First-principles data

r²SCAN predicts that trigonal Li4Mg2ON2 in No. 164 has a density of 2.27 g/cm³, an energy above competing phases of 40 meV/atom and a cohesive energy of 3.60 eV/atom. r2SCAN, at 300 K with vibrations predicts that cubic KMgBO3 in No. 198 has a volume at 300 K with vibrations by r2SCAN of 13.46 Å³ per atom. Measurements on it find a volume of 13.30 Å³/atom (295 K, diffraction). HSE gives triclinic Tl3(HSeO3)(SeO4)·2H2O in No. 1 a computed least direct gap of 4.65 eV and a computed band gap with spin-orbit coupling of 4.28 eV. PBEsol, harmonic predicts that orthorhombic Na2AuP in No. 63 has a top of the phonon spectrum by PBEsol of 346 cm⁻¹, a most imaginary phonon (negative, or 0 if there is none) by PBEsol of 0 cm⁻¹, a frequency of the lowest optical phonon at the zone's centre by PBEsol (negative if imaginary) of 54 cm⁻¹, a mean frequency of Na's vibrations by PBEsol of 141 cm⁻¹ and a root-mean-square displacement of Na along one axis at 298 K by PBEsol of 0.163 Å. HSE gives NaSrAs in P-62m a computed band gap of 1.60 eV. r2SCAN+rVV10 with independent particles and HSE06's gap predicts that NaNbTe2 in P63/mmc (gap: HSE06, wavelength: 1064, thickness: 500) has an electronic permittivity by independent particles of 13.29. HSE predicts that trigonal potassium dithionate in No. 150 has a computed least direct gap of 7.03 eV. optB86b-vdW gives hexagonal CsZnSb in No. 194 a computed least direct gap of 0.38 eV. r2SCAN+rVV10 gives trigonal SrCaPt2P2 in No. 164 a magnetic moment of 0.00 μB per atom. r2SCAN, of the electrons alone, at long wavelengths predicts that orthorhombic SbTeBr in No. 62 has a birefringence of 0.844 and a refractive index of 3.070. r2SCAN+rVV10 predicts that Cs2AgBiBr6 in Fm-3m has a volume of 35.5 Å³ per atom. HSE predicts that cubic CdO2 in Pa-3 has a computed least direct gap of 3.09 eV, a density of 6.38 g/cm³ and an energy above competing phases of 177 meV/atom. r²SCAN predicts that orthorhombic TiRh in No. 63 has a density of 8.30 g/cm³, a cohesive energy of 5.88 eV/atom and a states at Fermi level of 0.50 per eV per atom. In the lab, TiRh (phase not stated) shows a density of 8.31 g/cm³. r2SCAN+rVV10 gives Cu3Te2Se in Cmcm a least plasma energy over polarisations of 1.23 eV, a share of sunlight that a flat surface absorbs of 47 %, a plasmonic quality −ε1/ε2 at 633 nm of 1.29 and a reflectance at 633 nm of 63 %. vdW-DF3-opt2 predicts that Zr4AsSBr4 in P-3m1 has a volume of 23.5 Å³ per atom. r²SCAN gives trigonal KAg3Se2 in No. 164 a magnetic moment of 0.00 μB per atom. r²SCAN gives cubic Sc5Al3O12 in No. 230 a formation energy of -3.57 eV per atom. r²SCAN predicts that BaOsPF in P4/nmm has a volume of 19.6 Å³ per atom. r2SCAN+rVV10 gives rhombohedral Rb2PbCr2O8 in No. 166 a magnetic moment of 0.00 μB per atom. r2SCAN, for the best-conducting or the mean polarisation predicts that hexagonal CaPtP in No. 187 has a photon energy at which transitions between bands give an ε2 of 1 for the best-conducting or the mean polarisation of 0.94 eV. HSE06+D3 predicts that alpha-iodic acid has a computed band gap of 4.63 eV. r²SCAN gives cubic lanthanum hexaboride in No. 221 a phonon-limited resistivity at 300 K of 7.1 μΩ cm. In the lab, it shows a resistivity of 15 μΩ cm (CaB6 type). HSE predicts that orthorhombic antimony(III) oxide in No. 56 has a formation energy of -1.27 eV per atom. In the lab, Sb2O3 (Pccn) shows a formation enthalpy of -165.4 kcal/mol (orthorhombic). r²SCAN gives SiSeS in Ima2 an electron effective mass of 1.11 electron masses.